First-principles data

Task: estimate the rigid-ion Morse (force field) result for Li2O (space group Pnma, No. 62) (-0.8% [100] uniaxial strain).
Answer: volume 7.7 Å³ per atom
Experiment gives unstrained Li2O (Fm-3m) a volume of 8.22 Å³/atom (diffraction).

Task: estimate the DFT-LDA result for ferruccite (NaBF4).
Answer: volume 10.6 Å³ per atom
In the lab, NaBF4 (Cmcm) shows a volume of 12.11 Å³/atom (diffraction).

Q: What does r2SCAN meta-GGA give for YScIn2N4 (space group P-42m)?
A: The volume is 15.9 Å³ per atom.

Task: estimate the r2SCAN meta-GGA result for Ca2InGaN2 (space group P4mm, No. 99) (P = 3 GPa).
Answer: volume 16.5 Å³ per atom

Q: What does CHGNet 0.3.0+D3(BJ) (machine-learned potential) give for SiH3I (space group Pmn2_1, No. 31) (P = 4.5 GPa)?
A: The volume is 13.5 Å³ per atom.
Measurements on SiH3I (P21/c) at ambient pressure find a volume of 19.59 Å³/atom (diffraction).

Q: What does HSE06 hybrid DFT give for Ta5Mo (space group P4/mmm, No. 123)?
A: The volume is 17.6 Å³ per atom.

Task: estimate the vdW-DF3-opt2 result for GeSb2Te4 (space group R3m, No. 160).
Answer: volume 31.6 Å³ per atom

Q: What does r2SCAN meta-GGA give for ScTiP2 (space group R-3m, No. 166) (P = 10 GPa)?
A: The volume is 15.8 Å³ per atom.

Task: estimate the vdW-DF3-opt2 result for Ti4BN3 (space group R-3m, No. 166).
Answer: volume 9.9 Å³ per atom

Task: estimate the HSE06 hybrid DFT result for Ru2PdPtO8 (space group Immm, No. 71).
Answer: volume 10.4 Å³ per atom

Q: What does HSEsol+SOC give for Zr3TiC (space group Pm-3m, No. 221)?
A: The volume is 18.5 Å³ per atom.

Task: estimate the r2SCAN meta-GGA result for CsK2LaI6 (space group R3, No. 146).
Answer: volume 53.3 Å³ per atom

Q: What does r2SCAN+D3(BJ) give for kesterite Cu2ZnSnSe4 (-2% [001] uniaxial strain)?
A: The volume is 22.6 Å³ per atom.
When unstrained Cu2ZnSnSe4 (I-42m) is measured, the volume is 22.93 Å³/atom (diffraction).

Q: What does PET-MAD-S 1.6 (machine-learned potential) give for Tl2ThSnS4 (space group P2/m, No. 10)?
A: The volume is 28.1 Å³ per atom.

Task: estimate the SevenNet-0+D3(BJ) (machine-learned potential) result for ScSeCl (space group F-43m).
Answer: volume 21.8 Å³ per atom

Q: What does HSE06 hybrid DFT give for SrLuCuS3 (space group Cmcm)?
A: The volume is 21.3 Å³ per atom.
Measurements on it find a volume of 21.15 Å³/atom (298 K, diffraction).